Calculated properties

r2SCAN gives CsCl-type FeSi (remark: without LO-TO splitting) a top zone-centre optical mode of 341 1/cm. Measurements on FeSi (cubic B20, P213) find a highest zone-centre phonon of 436 cm⁻¹ (Raman scattering).

PBEsol predicts that Ta₂O₅ (Cmmm, no. 65) (+1.2% biaxial strain in the (100) plane) has a volume per atom of 14.0 Å3/atom. Experimentally, unstrained Ta2O5 (Pmmm) has a volume of 12.73 Å³/atom (diffraction).

PBEsol+DMFT gives NbPd4 (I4/m) a long-time d-shell moment in the paramagnet (maximum over sites) of 0.153 μ_B, an instantaneous d-shell moment (maximum over sites) of 1.752 μ_B and a ratio of the quasiparticle effective mass to the band mass of 1.105.

MVS predicts that MgCN₂ (R3̄m, no. 166) (+1% biaxial strain in the (0001) plane) has a theoretical energy band gap of 4.68 eV.

PBEsol predicts that LaNi₄Si (Cmmm, no. 65) has an enthalpy of formation of -0.56 eV atom⁻¹.

MVS predicts that ZrMo₃Ge₂ (I4mm, no. 107) (on the lattice of ZrTi3Ge2) has a theoretical energy band gap of 0.00 eV.

LDA gives ScRh₂PtB (P4/mmm, no. 123) a volume per atom of 13.6 Å3/atom.

HISS predicts that Ba₃Mg₃AsN₂H₃ (R3, no. 146) has a theoretical energy band gap of 2.37 eV.

rVV10 predicts that Ag2Ga2STe3 (P3m1) has a volume per atom of 28.5 Å3/atom.

PET-MAD-S 1.6+D3(BJ) (machine-learned potential) predicts that Hg₂AsI₂ (P1̄, no. 2) (remark: without LO-TO splitting) has a top zone-centre optical mode of 243 1/cm.

HSE06 predicts that Ta₃Mo₅ (P4/mmm, no. 123) has an enthalpy of formation of -0.21 eV atom⁻¹.

LDA gives TaNbW₈Mo₂ (Cm, no. 8) (remark: doubtful: it includes the strain energy of another functional's geometry) a formation energy referenced to the Amm2 phases of NbW₄Mo and TaW₄Mo of 0.132 meV per atom.

LDA gives CaCu₂SiS₄ (I4̄2m, no. 121) (+0.8% uniaxial strain along [100]) a theoretical lowest direct bandgap of 1.910 eV.

r²SCAN+D4+SOC predicts that Ga₅In₂As₄Sb₃ (R3m, no. 160) has an enthalpy of formation of -0.28 eV atom⁻¹.

PBEsol gives Zr₂Ta₂SiGe (Imma, no. 74) (+2% biaxial strain in the (001) plane) a density of states N(E) averaged over approximately EF ± 0.4 eV of 0.467 states/eV per atom, a ΔE vs. the undeformed cell of 15.82 meV per atom and a half-trace of the in-plane stress tensor (compression negative) of 6.714 GPa.

mBEEF gives LaScP2 (P4/mmm) a density of states N(E) averaged over approximately EF ± 0.2 eV of 0.051 states/eV per atom.

AM05 gives Ga₂SnTe₄ (C2/m, no. 12) a density of states N(E) averaged over approximately EF ± 0.2 eV of 0.312 states/eV per atom.

rVV10 gives Bi4SSeTe4 (Pm) a theoretical lowest direct bandgap of 0.470 eV.

PBEsol gives Ti₂Se (P6₃/mmc, no. 194) a volume per atom of 16.9 Å3/atom. Measurements on Ti2Se (Pnnm) find a volume of 16.46 Å³/atom (diffraction).

r2SCAN gives Zn₄SeS₃Cl₄ (P1, no. 1) (remark: doubtful) a directionally averaged hole effective mass (harmonic mean) of 1.454 mₑ.

MACE-MPA-0 (machine-learned potential) predicts that NaKTe (P-62m) (remark: without LO-TO splitting) has a top zone-centre optical mode of 170 1/cm.

rVV10 gives Se (C2/m, no. 12) (at 3 GPa) a volume per atom of 25.3 Å3/atom. Experimentally, Se (P21/c) at ambient pressure has a volume of 29.25 Å³/atom (150 K, diffraction).

PBEsol gives BeMn₄Se₂Te₃ (Cm, no. 8) (on the lattice of BeCd4Se2Te3) a lowest zone-center optical phonon frequency (negative if imaginary) of 40.72 1/cm.

r2SCAN gives In₅GaP₅As (P3m1, no. 156) an a-axis lattice constant of 4.147 angstrom, a unit-cell parameter c of 20.36 angstrom, a calculated density of 4.783 g/cc, an average nearest-neighbor distance of 2.515 angstrom, a min. As–1NN distance of 2.589 angstrom and a longest As bond length in the first coordination shell of 2.629 angstrom.

r2SCAN gives Sr2N2Cl (C2/c) an a-axis lattice constant of 14.65 angstrom, a cell parameter along the b axis of 4.105 angstrom, a unit-cell parameter c of 6.781 angstrom, a calculated density of 3.979 g/cc, an average nearest-neighbor distance of 2.086 angstrom and a lattice parameter β (conventional cell) of 102.4 °.

DD-RSH-CAM gives Al₃P₂As (P4̄m2, no. 115) (at 1 GPa) a theoretical energy band gap of 2.19 eV.

HSE06 predicts that GaB₂AlN₃As (Pm, no. 6) has an effective mass of electrons of 0.29 mₑ.

PBEsol predicts that K2RbSc3Te6 (Cm) has a bulk modulus K of 33 GPa.

N12 gives Mg₃ZnO₄ (Pm3̄m, no. 221) (-1% biaxial strain in the (001) plane) a volume per atom of 9.1 Å3/atom.

r²SCAN+D3(BJ) predicts that N (P6₃/mmc, no. 194) (+4.5% uniaxial strain along [11-20]) (remark: doubtful: two programs disagree under rev-vdW-DF2) has a volume per atom of 20.5 Å3/atom.

HSE06 gives Sc₂AlGaW₂O₁₂ (P3̄, no. 147) an enthalpy of formation of -2.56 eV atom⁻¹.

PBEsol predicts that KIrS₂ (P3m1, no. 156) (remark: without LO-TO splitting) has a top zone-centre optical mode of 349 1/cm.